Computed values

Within HSE06 hybrid DFT, HgMg<sub>5</sub>S<sub>4</sub>Se<sub>2</sub> (P3m1, no. 156) (under biaxial strain of -1.5% in the (11-20) plane) is found to have a theoretical bandgap of 2.23 eV. Within SCAN, Co2GaGe (Fm-3m) (+2.25% uniaxial strain along [111], other dimensions held) is found to have a total magnetic moment per atom of 0.37 Bohr magnetons per atom. Within r2SCAN meta-GGA, ordered Hf<sub>0.75</sub>Zr<sub>0.25</sub>O<sub>2</sub> (Cmmm, no. 65) is found to have a theoretical bandgap of 3.97 eV. PdNbSi (Pnma, no. 62) was studied in HSE12, where its theoretical bandgap equals 0.00 eV. Measurements on PbMoO4 (I41/a) at ambient pressure find a C11 of 109.2 GPa (single crystal) and a C12 of 68 GPa (ultrasound velocities). Measurements on PbMoO4 (wulfenite, I41/a) at ambient pressure find a C13 of 53 GPa (298 K) and a C33 of 92 GPa (298 K). Within r2SCAN meta-GGA, PbMoO4 (I41/a) (at 16 GPa) is found to have a directionally averaged hole effective mass (harmonic mean) of 0.961 m_e, a stiffness matrix element C11 of 190.3 GPa, a stiffness matrix element C12 of 156.6 GPa, a stiffness matrix element C13 of 101.8 GPa and a stiffness matrix element C33 of 156.4 GPa. AlYBaO<sub>4</sub> (Imma, no. 74) (in the unit cell of BaScAlO<sub>4</sub>) was studied in HSE06 hybrid DFT, where its theoretical smallest direct gap equals 4.347 eV. Within DFT-LDA, Pt<sub>3</sub>NiZr<sub>4</sub>Ge<sub>4</sub> (Pm, no. 6) (remark: doubtful: the average over energy may be far from the value at the Fermi level itself, and can even change the other way) is found to have a mean density of states in a window of roughly ±0.4 eV centred on E<sub>F</sub> of 0.349 states/eV per atom. Sn4GeSi3 (P3m1) (at 3 GPa) was studied in HSE06 hybrid DFT, where its theoretical bandgap equals 0.00 eV.